Computed values

monoclinic In$_2$GaAlP$_2$As$_2$ (Cm); hybrid DFT (HSE06); calculated band gap E$_g$ 1.38 eV
tetragonal YAuNiGe$_2$ (I$\bar{4}$m2); DFT (r2SCAN); ρ$_0$ × λ (∥ c) 9.520 10⁻¹⁶ Ω m²
BeCd3S2Se2 (R3m); r²SCAN+rVV10; calculated band gap E$_g$ 1.29 eV
tetragonal Pt$_3$Ni$_2$Au (P4/mmm); DFT-PBEsol; DOS within ~0.2 eV of E$_F$ 1.269 states/eV per atom; spin polarisation in the vicinity of the Fermi level -40.39 %; maximum spin magnetic moment on a single atom 0.712 μ_B
rhombohedral Ag$_3$AuS$_2$ (R$\bar{3}$m); DFT (LDA); atomic volume 23.7 Å³/atom; vs measured: Ag3AuS2 (P4132): volume 19.13 Å³/atom (diffraction)
SrCaRh4Sn4 (Cmmm); hybrid DFT (HSE06); DOS within ~0.2 eV of E$_F$ 0.275 states/eV per atom
rhombohedral Rb$_2$BrI (R$\bar{3}$m); DFT-PBEsol; lowest zone-center optical phonon frequency (negative if imaginary) 56.90 cm⁻¹
monoclinic YSc$_4$InN$_6$ (Pm); DFT-PBEsol; electron effective mass m* 0.25 m0
CdGa4P4Se (R3m), +1% uniaxial strain along [0001]; GW (G₀W₀@PBE); calculated band gap E$_g$ 1.99 eV
triclinic Al$_2$Ti$_4$O$_{11}$ (P$\bar{1}$); HSE06+D3(BJ) (remark: without LO-TO splitting); highest-frequency Γ mode without LO–TO splitting 1001 cm⁻¹
orthorhombic HgSiSe (Pmn2$_1$); DFT (LDA); atomic volume 21.1 Å³/atom
Ba2Ag5BiSe5S (Cm); DFT-PBEsol; polycrystalline longitudinal elastic wave velocity v$_l$ 3.355 km/s; aggregate shear-wave velocity V$_S$ 1.637 km/s; θ$_D$ from elastic constants 188.2 K
cubic NbCo$_2$Zn (Fm$\bar{3}$m), biaxial ε$_∥$ = -1.2%, (001) plane; hybrid DFT (HSE06) (remark: doubtful); lowest zone-center optical phonon frequency (negative if imaginary) 185.1 cm⁻¹
Pb3CdSe4 (C2/m), -0.75% biaxial strain in the (010) plane; DFT-PBEsol; lowest zone-center optical phonon frequency (negative if imaginary) 47.93 cm⁻¹
monoclinic BiNbO$_4$ (C2/c); DFT-PBEsol; reciprocal of the direction-averaged inverse hole effective mass 0.690 m0; isotropic shear modulus μ (Hill approximation) 55.82 GPa; modulus of elasticity (Hill average) 148.4 GPa; Poisson's ratio (Hill) 0.329; polycrystalline longitudinal elastic wave velocity v$_l$ 5.307 km/s
trigonal AlB$_2$P$_3$ (P3m1), under uniaxial strain of +1.5% in the [0001] direction; hybrid DFT (HSE06); mean ε$_{trans}$ -0.235 %
tetragonal Li$_3$AgI$_4$ (I$\bar{4}$2m); DD-r²SCANH; calculated minimum direct band gap 5.638 eV
hexagonal Ti$_4$InC$_2$Se (P$\bar{6}$m2); DFT (r2SCAN); crystallographic density D$_x$ 5.963 g/cm³; average nearest-neighbor distance ⟨d$_{NN}$⟩ 2.312 Å; a-axis length 3.196 Å; lattice constant c 12.89 Å; mean bond length between the In site and its 12 nearest neighbours 3.114 Å
orthorhombic MoCoRh$_5$Al (Pmmm); DFT-PBEsol; atomic volume 13.2 Å³/atom
monoclinic VCrTi$_2$Ta$_2$C$_6$ (C2); DFT (r2SCAN) (remark: doubtful); average distance from V to its 6 nearest neighbors 2.153 Å; average distance from Cr to its 6 nearest neighbors 2.166 Å
2H-SnS$_2$, [1$\bar{1}$00], [0001] shear strain component = +2.25%; r²SCAN+D3(BJ); average nearest-neighbor distance ⟨d$_{NN}$⟩ 2.567 Å; shortest S–neighbor distance in the first coordination shell 2.567 Å; maximum distance from S to its first-shell neighbors 2.573 Å
tetragonal Al$_3$N$_2$P (I$\bar{4}$m2), cell parameters taken from Ga$_3$N$_2$P; PET-OMAD-S (machine-learned potential); lowest zone-center optical phonon frequency (negative if imaginary) 181.5 cm⁻¹
rutile MoO$_2$; hybrid DFT (HSE06); DOS within ~0.2 eV of E$_F$ 0.075 states/eV per atom; spin polarisation in the vicinity of the Fermi level 100 %
CuAu-ordered CuAlSe$_2$ (P$\bar{4}$m2), +1.6% [110] uniaxial strain, lateral dimensions fixed; HSE06+D3; calculated minimum direct band gap 2.058 eV; E(ε) − E(0) 1.056 meV/atom; σ (uniaxial, tension positive) 1.134 GPa; vs measured: unstrained CuAlSe2 (I-42d): band gap 2.65 eV